First-principles data

- MgAlIn2 in I-4m2, tetragonal, (001)-plane biaxial strain: +3%: MACE-MPA-0 (machine-learned potential) energy relative to the unstrained cell 5.519 meV/atom, mean in-plane stress, positive in tension 1.251 GPa
- Si3Ni2 in I4/mmm, tetragonal: PBEsol elastic Debye temperature 476.4 K
- Cd2HgZnTe4 in P-4m2, tetragonal: PBEsol (remark: doubtful: two programs disagree under PBEsol) mean lattice thermal conductivity at 300 K 1.980 W/(m K), lattice thermal conductivity along the c axis at 300 K 1.558 W/(m K), mean lattice thermal conductivity at 300 K with a single isotope of each element 1.999 W/(m K)
- KCoO2 in P4/nmm, tetragonal, (001)-plane biaxial strain: -1%: PET-OMat-S (machine-learned potential) (remark: not the ground state) energy relative to the unstrained cell 1.575 meV/atom, mean in-plane stress, positive in tension -1.737 GPa
- Hf3IrAl3Si2 in P-62m, hexagonal: HSE06 calculated band gap 0.00 eV
- In6NP2As3 in P3m1, trigonal, (0001)-plane biaxial strain: -1%: PBEsol energy relative to the unstrained cell 1.903 meV/atom, mean in-plane stress, positive in tension -1.242 GPa
- AuSnSb in P3m1, trigonal: HSEsol density of states within about 0.2 eV of the Fermi level 0.370 states/eV per atom, mean Fermi velocity 12.95 10⁵ m/s
- A15 Nb3Si in Pm-3n, cubic: LDA volume 16.0 Å³ per atom [experiment: Nb3Si (Pm-3m): volume 18.79 Å³/atom (diffraction)]
- LiHfRhPb in F-43m, cubic: r2SCAN calculated smallest direct gap 1.723 eV
- WVTiC3 in P-6, hexagonal: r2SCAN density of states within about 0.2 eV of the Fermi level 0.421 states/eV per atom, spin polarisation near the Fermi level 6.43 %, largest spin moment on one atom 0.851 μB
- B4N2PAs in R3m: PBEsol elastic Debye temperature 911.6 K
- CsBaN3O6 in R3, rhombohedral: r2SCAN (remark: doubtful) hole mass (harmonic mean over directions) 3.683 m_e